DFT results

[RPBE] In (Im-3m): average volume per atom = 28.6 Å³ per atom; vs measured: In (I4/mmm): volume 25.49 Å³/atom (diffraction)
[GGA-PBE] Hf₂PbBaO₆ (Amm2): average volume per atom = 14.8 Å³ per atom